Within GGA-PBEsol, Zr2InC MAX phase (P63/mmc) is found to have a density of states within about 0.2 eV of the Fermi level of 0.281 states/eV per atom.

Pt<sub>3</sub>Ge(010) surface (C2/m, No. 12) (t<sub>film</sub> = 11.7 Å) was studied in GGA-PBE, where its density of states within about 0.2 eV of the Fermi level equals 0.615 states/eV per atom.

Within DFT-LDA, a 2D form of WTe<sub>2</sub> (R3m, No. 160) (2-layer) (remark: doubtful) is found to have an ionization potential of 4.81 eV.

Within GGA-PBEsol, AgAuCu<sub>2</sub>In<sub>8</sub> (P422, No. 89) is found to have an energy of formation of -0.08 eV per atom.

Within WC, YIn3N4 (Pm-3m) is found to have a density of states within about 0.4 eV of the Fermi level of 0.049 states/eV per atom.

Within rVV10, tsumoite (BiTe) is found to have a calculated gap between filled and empty levels of 0.017 eV.

Laves phase KBi<sub>2</sub> was studied in LAK (remark: doubtful: the k-mesh, or the interpolation on it, may be too coarse), where its density of states within about 0.4 eV of the Fermi level equals 0.248 states/eV per atom.

Within rSCAN, a 2D form of WMoS<sub>4</sub> (at an in-plane biaxial strain of +1%) is found to have an ionization potential of 6.08 eV.

The neutral point defect V<sub>N</sub> (site 2 of 2) in β-Ge<sub>3</sub>N<sub>4</sub> (P6<sub>3</sub>/m, No. 176) (28-atom host supercell) was studied in DFT-LDA (remark: doubtful), where its net spin moment of the cell equals 0.358 μB and its largest spin moment on one atom equals 0.028 μB.

The point defect As<sub>S</sub> in WSSe (P-3m1, No. 164) (at a (0001) biaxial strain of +1.5% (ordered structure's axes), site fraction 1/8) was studied in PBE+D3(BJ), where its lattice constant a equals 3.264 Å, its lattice constant c equals 12.33 Å, its mean distance from the doped site to its 3 nearest neighbours equals 2.536 Å and its change in volume per atom equals -0.602 %.

The neutral point defect Ag<sub>Sb</sub> in beta-AgMgSb (P4/nmm, No. 129) (24-atom host supercell) was studied in GGA-PBE, where its density of states within about 0.4 eV of the Fermi level equals 0.316 states/eV per atom.

Within GGA-PBEsol, InAlN<sub>2</sub>(110) surface (I-42d, No. 122) (t<sub>film</sub> = 5.0 Å) is found to have a surface energy of 1.98 J/m².

Within revTPSS, Hf<sub>2</sub>ZrTiO<sub>8</sub> (P-42m, No. 111) (remark: doubtful: it includes the strain energy of another functional's geometry) is found to have an energy of mixing from HfZrO4 and HfTiO4 in the Pban structure of -7.841 meV/atom.

Within GGA-PBE, InGaO<sub>3</sub> (Pna2<sub>1</sub>, No. 33) is found to have a density of 6.955 g/cm³, a mean distance to the nearest neighbour of 2.024 Å, a lattice constant a of 5.419 Å, a lattice constant b of 5.305 Å, a lattice constant c of 7.724 Å and a mean distance from In to its 6 nearest neighbours of 2.234 Å.

Within HSE06@PBE, hexagonal diamond Si(11-20) surface (3.8-Å-thick slab passivated with hydrogen) is found to have an ionization potential of 6.09 eV.

Within r2SCAN meta-GGA, TiV<sub>2</sub>H<sub>4</sub> (I4<sub>1</sub>/a, No. 88) is found to have a density of states within about 0.4 eV of the Fermi level of 0.490 states/eV per atom.

Within HSE06 hybrid DFT, Mo<sub>2</sub>SSe<sub>2</sub>Te (P3m1, No. 156) is found to have a calculated widest gap near the Fermi level of 0.822 eV and a calculated gap between filled and empty levels of 0.822 eV.

Within r2SCAN meta-GGA, the (001) surface of Pt2Mo-type VNi2 (Immm) (11.3 Å film) is found to have a work function of 4.94 eV.

Within DFT-LDA, the neutral point defect V<sub>Ga</sub> (next to 1 As and 3 P) in Ga<sub>3</sub>Al<sub>2</sub>P<sub>4</sub>As (Imm2, No. 44) (30-atom host supercell) is found to have a largest spin moment on one atom of 0.116 μB.

Within GGA-PBE, Si<sub>2</sub>N<sub>2</sub>O(010) surface (Cmc2<sub>1</sub>, No. 36) (t<sub>film</sub> = 11.0 Å) is found to have an electron affinity of 3.03 eV.

The point defect O<sub>N</sub> in Ca<sub>2</sub>InN (P2<sub>1</sub>/m, No. 11) (1 of 8 replaced) was studied in r2SCAN meta-GGA, where its density of states within about 0.4 eV of the Fermi level equals 0.207 states/eV per atom.

Within GGA-PBEsol, Cu2Zn (I4/mmm) is found to have a density of states within about 0.2 eV of the Fermi level of 0.296 states/eV per atom.

Within GGA-PBE, ScGa<sub>2</sub>AlN<sub>4</sub> (P2/m, No. 10) is found to have a calculated band gap of 1.10 eV.

Within r2SCAN+rVV10, a vanadium-for-Mo substitution in TaMoS<sub>4</sub> (P-6m2, No. 187) (+1% (0001) epitaxial strain, dopant fraction 1/4) is found to have a density of states within about 0.4 eV of the Fermi level of 0.422 states/eV per atom.

Within r2SCAN meta-GGA, Na<sub>4</sub>IrO<sub>4</sub>(001) surface (I4/m, No. 87) (t<sub>film</sub> = 4.8 Å) is found to have an electron affinity of 2.58 eV.

Within SevenNet-0 (machine-learned potential), Hf3ZrW2N6 (R3) is found to have a volume of 11.2 Å³ per atom.

Within DFT-LDA, In<sub>4</sub>Ga<sub>4</sub>As<sub>4</sub>Bi<sub>3</sub>Sb (R3m, No. 160) is found to have an energy of formation of -0.11 eV per atom.

Within revPBE, SiGe<sub>3</sub>O<sub>8</sub> (C2, No. 5) (remark: doubtful: it includes the strain energy of another functional's geometry) is found to have an energy of mixing from SiO2 and GeO2 in the P41212 structure of 8.348 meV/atom.

Within r2SCAN+D3(BJ), SrSi2 (P4132) is found to have a volume of 22.9 Å³ per atom. In experiments on it, the volume is 23.26 Å³/atom (diffraction).

The neutral point defect V<sub>O</sub> (next to 2 Ga and 1 Ge) in α-Ga<sub>4</sub>GeO<sub>8</sub> (C2/m, No. 12) (26-atom host supercell) was studied in GGA-PBE, where its mean outward shift of the defect site's first shell of neighbours equals -0.019 Å and its largest shift of a host atom equals 0.196 Å.

Within GGA-PBEsol, a 2D form of B<sub>2</sub>CTe (remark: doubtful) is found to have a work function of 3.02 eV.

Within PET-OMat-S (machine-learned potential), Li2MgBi (P4/mmm) is found to have a shear modulus (Hill average) of 23.73 GPa, a Young's modulus (Hill average) of 56.72 GPa, an elastic constant C11 of 69.09 GPa, an elastic constant C12 of 18.33 GPa, an elastic constant C13 of 12.30 GPa and an elastic constant C33 of 56.97 GPa.